Q: What does HSE06@PBE give for NiAs-type barium oxide (P63/mmc) (-2.4% [1-100] uniaxial strain)?
A: The calculated Eg is 3.95 eV.
Experimentally, unstrained BaO (rocksalt, Fm-3m) has a band gap of 4.0 eV.

Q: What does revTPSS give for PbSnO3 (lead metastannate) (Pm-3m) (with the lattice vectors of PbTiO3)?
A: The calculated Eg is 2.95 eV.
As measured, unstrained PbSnO3 (Fd-3m) has a band gap of 2.8 eV (powder, UV-vis diffuse reflectance).

Q: What does revPBE give for AgIn2Sn2 (I4mm)?
A: The calculated Eg is 0.00 eV.

Task: estimate the rev-vdW-DF2 result for Al4B4N7As (Pmm2).
Answer: calculated Eg 1.25 eV